Calculated properties

[GGA-PBE] zinc chromite (ZnCr₂O₄) (I4₁/amd, #141): a = 5.960 Å, c-axis length = 8.291 Å; vs expt.: a = 5.889, c = 8.317 Å (6.9 K, synchrotron X-ray powder diffraction)
[GGA-PBEsol] AlCuTi₂ (Pmmm, #47), (110) face, 9.2 Å thick film: DOS within ~0.2 eV of EF = 1.083 states/eV per atom
[MACE-MPA-0+D3(BJ) (machine-learned potential)] Zn₂HgCdSe₂S₂ (Pm, #6), Bi-for-Hg substitution, 1 out of 4: substitutional energy = 0.55 eV
[MACE-MPA-0 (machine-learned potential)] NiHfGeSi (Pmn2₁, #31): V/N = 15.4 Å^3/atom
[vdW-DF] FeCoNi (P2/m): calculated Eg = 0.00 eV
[GGA-PBE] K3Cl2Br (Immm), (001) surface, 20.7 Å film: IP = 5.63 eV
[r²SCAN] Si₅C₃Ge₂ (Cm, #8): DOS within ~0.4 eV of EF = 0.115 states/eV per atom
[GGA-PBEsol] IrAl3 (R-3m), (11-20) surface, 8.6 Å film: E_surf = 1.68 J/m^2
[LDA] zincblende aluminum phosphide (F4̄3m, #216): modulus of rigidity (Hill average) = 47.05 GPa, VRH-averaged elastic modulus E = 120.1 GPa, elastic modulus C11 = 131.8 GPa, elastic modulus C12 = 68.57 GPa, elastic modulus C44 = 61.41 GPa, Poisson's ratio νH in the Hill approximation = 0.277
[GGA-PBEsol] PdPtGeSi (P2₁/m, #11), (010) face, 5.4 Å thick film: mean NN distance = 2.410 Å, vertical distance between the film's topmost and bottommost nuclei = 3.695 Å, separation of the closest pair of atoms = 2.378 Å
[vdW-DF-cx] α-molybdenum diboride (P6/mmm, #191), (112̄0) face, 6.0 Å thick film (remark: doubtful: it includes the strain energy of another functional's geometry): E_surf = 2.67 J/m^2
[GGA-PBEsol] HZO (HfZrO₄) (P4̄m2, #115), neutral Zr vacancy, 24-atom supercell: total spin magnetic moment of the cell = 4 Bohr magnetons
[GGA-PBEsol] LuYO₃ (R3c, #161): low-frequency dielectric constant = 15.2
[GGA-PBEsol] Ni₂Fe₃ (Immm, #71), (001) face, 19.7 Å thick film: DOS within ~0.2 eV of EF = 0.941 states/eV per atom, spin polarisation in the vicinity of the Fermi level = -45.97 %, maximum site-projected spin moment = 2.604 Bohr magnetons
[HSE] wurtzite InN (P63mc), (11-20) surface, 7.0 Å film: IP = 5.81 eV
[GGA-PBEsol] indium arsenide (InAs) (P3m1, #156), neutral In vacancy, As-rich environment, 36 atoms per supercell: ΔEf = 2.89 eV
[MACE-MPA-0 (machine-learned potential)] Ag₃Au (P6₃/mmc, #194), (0001) face, 4.7 Å thick film: E_surf = 0.67 J/m^2
[GGA-PBE] Cd₃MgS₂Te₂ (R3m, #160), (112̄0) face, 8.7 Å thick film: IP = 5.57 eV
[GGA-PBE] SnPb3Te4 (Pm-3m): formation energy per atom = -0.38 eV atom⁻¹
[r²SCAN] PdTiSi₂ (Pmc2₁, #26): DOS within ~0.4 eV of EF = 0.426 states/eV per atom
[r²SCAN] fluorite-type scandium dihydride, (110) face, 5.0 Å thick film: work function = 2.14 eV
[GGA-PBE] CoAg, (11-20) film, about 8 Å thick ({110} on the underlying cubic axes), with Pd for the outermost Ag: magnetic moment = 0.95 μ_B/atom
[LDA] HfCdCl₆ (R3, #146) (remark: doubtful): reciprocal of the direction-averaged inverse hole effective mass = 1.955 mₑ
[GGA-PBEsol] Sn3SeTe2 (P-3m1), Br substituting for Se, 1 in 4: substitutional energy = 0.32 eV